Computed values

Calculations on ordered In₀.₄Ga₀.₄Al₀.₂As (space group I4̄m2) with PET-OMAD-S (machine-learned potential) yield a bulk modulus K of 60 GPa.

Calculations on Ag3In2Ge (space group P6/mmm) with MACE-MPA-0 (machine-learned potential) (remark: without LO-TO splitting) yield a maximum zone-center phonon frequency (no LO-TO splitting) of 183 cm-1.

With GGA-PBEsol, we obtain for BaGeSb (space group P6̄m2) (remark: without LO-TO splitting) a maximum zone-center phonon frequency (no LO-TO splitting) of 153 cm-1.

Calculations on PbCd₃Se₄ (space group Cm) with HSE yield an enthalpy of formation of -0.65 eV/atom.

With GGA-PBEsol, we obtain for Cu₂Ag₂SnSb (space group P4mm) a mean density of states in a window of roughly ±0.2 eV centred on EF of 0.300 states/eV per atom, a G_Hill of 32.19 GPa, a Young's modulus E in the Hill approximation of 87.16 GPa, a C11 of 129.1 GPa, a C12 of 76.43 GPa and a C13 of 81.09 GPa.

With GGA-PBEsol, we obtain for CaNi₂Si (space group R3̄m) (remark: without LO-TO splitting) a maximum zone-center phonon frequency (no LO-TO splitting) of 391 cm-1.

Calculations on CoGa (space group R-3m) with PET-OMAD-S (machine-learned potential) yield a volume per atom of 11.5 Å³/atom. As measured, CoGa (Pm-3m) has a volume of 11.98 Å³/atom (diffraction).

With r²SCAN, we obtain for Cd₄HgZnSe₆ (space group P3m1) an enthalpy of formation of -0.67 eV/atom.

Calculations on Hf4PdCu (space group P4/mmm) with r²SCAN yield an a of 3.198 angstrom, a cell length c of 11.10 angstrom, a calculated density of 12.94 g cm⁻³ and a mean distance to the closest neighbouring atom of 2.857 angstrom.

With GGA-PBEsol, we obtain for Si₄Ge₃C (space group Cm) a volume per atom of 18.1 Å³/atom.

Calculations on LaCuGa₂Al₄ (space group P4/mmm) with r²SCAN yield an enthalpy of formation of -0.45 eV/atom.

With MACE-MPA-0 (machine-learned potential), we obtain for KVCl₆ (space group F4̄3m) (remark: without LO-TO splitting) a maximum zone-center phonon frequency (no LO-TO splitting) of 333 cm-1.

Calculations on Y₆CN₂O₃ (space group C2/m) with HSE yield a mean density of states in a window of roughly ±0.4 eV centred on EF of 0.173 states/eV per atom and an alloy formation enthalpy from the R3̄m parent compounds Y₂NO and Y₂CO of -32.17 meV/atom.

With HSE, we obtain for RbSrSbCl₆ (space group P312) (remark: without LO-TO splitting) a maximum zone-center phonon frequency (no LO-TO splitting) of 244 cm-1.

With r2SCAN+D3(BJ), we obtain for Sr4PBiO (space group I4mm) a relative permittivity εr (electronic contribution, averaged over directions) of 7.167 and a n∞ (orientational average) of 2.677.

Calculations on 3R-niobium diselenide (+1% biaxial strain in the (0001) plane, other dimensions held) with r2SCAN+D3(BJ) (remark: without LO-TO splitting) yield a maximum zone-center phonon frequency (no LO-TO splitting) of 279 cm-1.